Computed values

When the Ca$_2$GdO$_3$ (103) surface (space group Immm) is calculated with r2SCAN+rVV10, the workfunction is 3.44 eV.
We ran r2SCAN+D4 on Bi$_2$Se (space group P-3m1) and found that its mean atomic volume is 32.1 Å^3/atom.
We ran r²SCAN on the Pd$_3$Zn (111) surface (space group I4/mmm) and found that its workfunction is 4.74 eV.
When Na$_2$CuF$_4$ (space group P2$_1$/c) (start: r²SCAN) is calculated with spin-polarised G0W0@r2SCAN, the energy of the lowest unoccupied d state above the CBM (G0W0 from r2SCAN) is 0.00 eV.
We ran r²SCAN on the AlB2-type NbB$_2$ (11-22) surface and found that its surface energy σ is 2.01 J/m^2.
When spinel Ni$_2$GeO$_4$ is calculated with r2SCAN+U+rVV10, Reuss's bound at 300 K, the B$_{Reuss}$ at 300 K at the r2SCAN+U level is 205.6 GPa. In experiments on Ni2GeO4 (Fd-3m), the bulk modulus is 203 GPa.
We ran r2SCAN, against HSE06's band edges on H in an interstitial position in Ca$_2$Bi$_2$O$_5$ (space group P-1) and found that its depth of the donor charge transition level from the CBM is 0.87 eV, its acceptor ionization energy ΔE$_A$ from the valence band edge is 2.88 eV, its deepest defect transition level, from the nearer of the VBM and CBM is 0.87 eV and its formation energy of H_i⁺ at the VBM relative to H$_2$ gas is -1.70 eV.
We ran r²SCAN on As as a dilute alloying solute in ScTi$_3$N$_4$ (space group Cmmm) and found that its arsenic heat of solution is 2.59 eV, its arsenic solution energy E$_{sol}$ at saturation is 4.07 eV and its ΔV per As atom is 15.4 Å3.
We ran r2SCAN, against HSE06's band edges on a substitutional Pt impurity at the Al site in monoclinic AlNbO$_4$ (space group C2/m) and found that its depth of the donor charge transition level from the CBM is 1.52 eV, its acceptor ionization energy ΔE$_A$ from the valence band edge is 3.60 eV and its deepest defect transition level, from the nearer of the VBM and CBM is 1.52 eV.
When Y$_2$GaSn (space group P2$_1$/m) is calculated with GGA-PBEsol, the rigidity modulus is 47 GPa and the Young's modulus of elasticity is 116 GPa.
When marcasite-type RuAs$_2$ is calculated with QSGW with the vertex, the bandgap E$_g$ (QSGW + vertex) is 0.80 eV and the lowest direct QP bandgap (QSGW incl. vertex correction) is 1.19 eV. When it is measured, the band gap is 0.8 eV (powder, 300 K, optical reflectance).
We ran r2SCAN+rVV10 on Nb$_3$WSe$_8$ (space group Cm) and found that its E$_{exf}$ (no vdW term) is 5.2 meV/Å^2.
When the BaSi$_2$ (101) surface (space group I4$_1$/amd) is calculated with r²SCAN, the workfunction is 1.98 eV.
When CuHg$_2$BSe$_4$ (space group I-42m) is calculated with r2SCAN+rVV10, the net spin moment is 0.00 μB per atom.
When N in an interstitial position in Zr$_5$NbC$_5$ (space group C2/m) is calculated with r²SCAN, the binding energy of an extra nitrogen atom to the host lattice is 4.49 eV, the ΔV on adding one N atom is -1.2 Å3 and the net spin moment change of the simulation cell after inserting one nitrogen atom is 0.00 Bohr magnetons.
We ran r²SCAN on YCoGe (space group Pnma) and found that its bulk modulus B is 94 GPa.
When Cd2SiO4 (space group Pnma) is calculated with r2SCAN+rVV10, the formation energy is -2.04 eV atom⁻¹.
We ran the study of adsorption in the RPA (on RPBE's orbitals and structures) on the AuCu3-type NdPt$_3$ (111) surface and found that its RPA site-preference energy of CO (top minus best other site) is 0.01 eV.
When Ta$_4$W$_5$ (space group I4/mmm) is calculated with r²SCAN, the formation energy is -0.07 eV atom⁻¹.
We ran r²SCAN on SrMg$_9$In$_3$ (space group C2/m) and found that its net spin moment is 0.00 μB per atom.
We ran HSEsol on Cu$_8$Be$_{15}$Ga$_8$AlTe$_{32}$ (space group P-4) and found that its formation energy is -0.42 eV atom⁻¹.
We ran r²SCAN on orthorhombic perovskite CaZrS$_3$ and found that its rigidity modulus is 41 GPa and its Young's modulus of elasticity is 104 GPa.
When olivine-type LiScSiO$_4$ is calculated with DD-RSH-CAM, the calculated energy by which the lowest direct gap exceeds the band gap with the DD-RSH-CAM functional is 0.00 eV.
We ran r²SCAN on Ni$_2$ZnGe$_2$ (space group P-3m1) and found that its rigidity modulus is 57 GPa and its Young's modulus of elasticity is 151 GPa.